Simulation summary

1. rhombohedral MgSrF<sub>2</sub> (R-3m): vdW-DF3-opt1 calculated E<sub>g</sub> 0.00 eV
2. Y5ScN4 (C2/m): r2SCAN+rVV10 ΔE<sub>f</sub> -1.61 eV atom⁻¹
3. monoclinic Cs<sub>4</sub>AuCuAs<sub>2</sub> (C2/m), -0.75% uniaxial strain along [100]: r2SCAN meta-GGA maximum distance from As to its first-shell neighbors 2.504 Å, mean lateral strain ε<sub>lat</sub> 0.330 %
4. CdZn6Te7 (R3m): DFT (PBEsol) a-axis lattice constant 4.328 Å, unit-cell edge length c 74.45 Å, crystal density 5.766 g/cm3, mean distance to the closest neighbouring atom 2.636 Å
5. D03-ordered triiron aluminide, -1% biaxial strain in the (001) plane: HSE12s average volume per atom 13.1 Å³/atom
6. trigonal Mg<sub>3</sub>Cd<sub>2</sub>HgSe<sub>6</sub> (P3m1): r2SCAN meta-GGA crystal density 4.856 g/cm3, mean distance to the closest neighbouring atom 2.606 Å, a-axis lattice constant 4.288 Å, unit-cell edge length c 20.88 Å, average Se-site bond length (4 nearest neighbors) 2.621 Å
7. tetragonal CdScSe<sub>2</sub> (P4/mmm): PET-OMat-S (machine-learned potential) incompressibility 61 GPa
8. rhombohedral NbTi<sub>2</sub>C<sub>2</sub> (R-3m): SG4 D(E) averaged from about 0.2 eV below to about 0.2 eV above E<sub>F</sub> 0.748 states/eV per atom
9. orthorhombic ordered CSi<sub>0.5</sub>Ge<sub>1.5</sub> (Imm2): HSE06 hybrid DFT D(E) averaged from about 0.2 eV below to about 0.2 eV above E<sub>F</sub> 0.114 states/eV per atom
10. CoPt4Ni (P4/mmm), +0.75% uniaxial strain along [100]: HISS net spin moment 0.76 μ_B/atom
11. tetragonal ZrRuIrSi<sub>2</sub> (I-4m2): LAK D(E) averaged from about 0.2 eV below to about 0.2 eV above E<sub>F</sub> 0.378 states/eV per atom
12. orthorhombic La<sub>2</sub>Cu<sub>4</sub>Zn<sub>3</sub>Hg (C222): PET-OMat-S (machine-learned potential) transverse elastic wave velocity in the polycrystal 1.414 km/s, Debye temperature derived from elastic moduli 177.7 K
13. tetragonal PbAl<sub>2</sub>S<sub>4</sub> (I422): HISS (remark: without LO-TO splitting) highest-frequency Γ mode without LO–TO splitting 527 cm^-1
14. tetragonal TaRu<sub>2</sub>Al (I-4m2): MACE-MPA-0 (machine-learned potential) min. optical phonon freq. at Γ (imag. as negative) 91.53 cm^-1
15. alpha-bismuth telluride: HSE06+D3 (remark: without LO-TO splitting) highest-frequency Γ mode without LO–TO splitting 148 cm^-1; vs experiment: highest zone-centre phonon = 133 cm⁻¹ (rhombohedral, 300 K, Raman)
16. NbO (Pm-3m): DFT (PBEsol) min. optical phonon freq. at Γ (imag. as negative) 165.5 cm^-1
17. triclinic Sc<sub>3</sub>In<sub>3</sub>SnGe<sub>2</sub>Al<sub>3</sub> (P-1): r2SCAN meta-GGA average volume per atom 20.0 Å³/atom
18. cubic Pt<sub>6</sub>MgAl (Fm-3m): HISS+SOC average volume per atom 14.6 Å³/atom
19. monoclinic BaBiO3 (C2/m), -1% biaxial strain in the (001) plane: r2SCAN meta-GGA average volume per atom 16.4 Å³/atom; vs experiment: unstrained BaBiO3 (C2/m): volume = 16.42 Å³/atom (diffraction)
20. trigonal MgZn<sub>3</sub>Se<sub>2</sub>Te<sub>2</sub> (P3m1), on the lattice of CdZn3Se2Te2: HSE06 hybrid DFT calculated E<sub>g</sub> 1.40 eV
21. rhombohedral In<sub>2</sub>Sb<sub>2</sub>S<sub>3</sub>Se<sub>3</sub> (R3m), -2% biaxial strain in the (0001) plane: PET-OMat-S+D3(BJ) (machine-learned potential) min. optical phonon freq. at Γ (imag. as negative) 22.52 cm^-1
22. cubic HfRuFeAl (F-43m): PET-OMat-S (machine-learned potential) (remark: without LO-TO splitting) highest-frequency Γ mode without LO–TO splitting 291 cm^-1
23. tetragonal Al<sub>7</sub>PSb<sub>6</sub> (I-4m2): DFT (PBEsol) elastic stiffness coefficient c<sub>13</sub> 43.13 GPa, elastic stiffness coefficient c<sub>33</sub> 83.46 GPa, elastic stiffness coefficient c<sub>44</sub> 38.40 GPa, Poisson's ratio ν<sub>H</sub> in the Hill approximation 0.274, empirically estimated Vickers hardness 4.592 GPa, polycrystalline longitudinal sound velocity 4.907 km/s
24. monoclinic lanthanum indate (LaInO<sub>3</sub>) (P2<sub>1</sub>/m): DFT (PBEsol) average volume per atom 16.1 Å³/atom; vs experiment: LaInO3 (Pnma): volume = 13.97 Å³/atom (295 K, diffraction)